When Cs4Sn3PbBr12 in I4/m is calculated with HSE06, the cell volume per atom is 40.1 Å³/atom.
When La2BiSbO8 in C2 is calculated with HSE06, the cell volume per atom is 14.3 Å³/atom.
When La4N2SSe2 in #12 is calculated with PET-OMat-S (machine-learned potential), the cell volume per atom is 24.7 Å³/atom.
When RuCoGaGe in F-43m is calculated with r2SCAN+rVV10, the cell volume per atom is 12.6 Å³/atom.
When ZrNiSi in #62 is calculated with PET-OMat-S (machine-learned potential), the cell volume per atom is 15.0 Å³/atom.
When KAg3ZrS4 in P-43m is calculated with r2SCAN, the cell volume per atom is 27.3 Å³/atom.
When Sc2In2Al3N7 in #8 is calculated with PET-MAD-S 1.6+D3(BJ) (machine-learned potential), the cell volume per atom is 10.3 Å³/atom.
We ran r2SCAN on SmRu2Ge2 in #139 and found that its cell volume per atom is 18.4 Å³/atom. In the lab, it shows a volume of 17.88 Å³/atom (diffraction).
When TiHfZr7 in #187 is calculated with AM05, the cell volume per atom is 21.5 Å³/atom.
We ran r2SCAN on RuCoZn6 in #25 and found that its cell volume per atom is 13.0 Å³/atom.
We ran PBEsol on AgAsO3 in #148 and found that its cell volume per atom is 11.9 Å³/atom. Experiment gives AgAsO3 (Pca21) a volume of 13.57 Å³/atom (diffraction).
We ran PET-OMAD-S (machine-learned potential) on Al3BP3As in #25 and found that its cell volume per atom is 18.6 Å³/atom.
We ran PBEsol on AgInSe2 in #43 and found that its cell volume per atom is 27.3 Å³/atom. Experiment gives AgInSe2 (I-42d) a volume of 27.00 Å³/atom (diffraction).
When V2O3 in #12 is calculated with CHGNet 0.3.0 (machine-learned potential) (remark: doubtful: it relaxed to a cell whose proportions differ from the given one's by over 8%), the cell volume per atom is 11.0 Å³/atom. As measured, V2O3 (R-3c) has a volume of 9.86 Å³/atom (diffraction).
When V10Co in C2/m is calculated with PBEsol, the cell volume per atom is 12.6 Å³/atom.
When Pb3Sn2S2Se3 in #160 is calculated with PET-MAD-S 1.6 (machine-learned potential), the cell volume per atom is 27.6 Å³/atom.
We ran MACE-MPA-0 (machine-learned potential) on HfTa2Si2 in P4/mbm and found that its cell volume per atom is 16.2 Å³/atom.
When ScHfIrCo in #216 is calculated with r2SCAN, the cell volume per atom is 16.5 Å³/atom.
We ran PET-OMat-S (machine-learned potential) on NbAu in #123 and found that its cell volume per atom is 17.7 Å³/atom.
We ran r2SCAN on FrRbCu2Te2 in #8 and found that its cell volume per atom is 34.9 Å³/atom.
When TiV2Ir in Ama2 is calculated with r2SCAN, the cell volume per atom is 14.1 Å³/atom.
We ran MACE-MPA-0 (machine-learned potential) on RuCoNi in Pmm2 and found that its cell volume per atom is 12.1 Å³/atom.
When MgSc3Ni2 in #123 is calculated with PET-OMat-S (machine-learned potential), the cell volume per atom is 18.5 Å³/atom.
When TaNb3O8F4 in #25 is calculated with PBEsol, the cell volume per atom is 15.2 Å³/atom.
When SnGe2Te3 in #156 is calculated with LDA, the cell volume per atom is 27.3 Å³/atom.
We ran r2SCAN on Ti2Pt2Co3Cu in #6 and found that its cell volume per atom is 13.2 Å³/atom.
We ran PBEsol on Po in #221 and found that its cell volume per atom is 35.8 Å³/atom. Experiment gives it a volume of 37.43 Å³/atom (283 K, diffraction).
We ran GAM on LaHS2 in #11 and found that its cell volume per atom is 23.2 Å³/atom.
When VNi2Si3 in P-4m2 is calculated with PET-OMat-S (machine-learned potential), the cell volume per atom is 13.5 Å³/atom.
We ran Hartree-Fock on SbAlO3 in #160 and found that its cell volume per atom is 11.8 Å³/atom.
We ran PET-OMat-S (machine-learned potential) on Ba2FeCu3Ga10 in Cm and found that its cell volume per atom is 19.3 Å³/atom.
When LaY3O6 in Cm is calculated with r2SCAN, the cell volume per atom is 14.3 Å³/atom.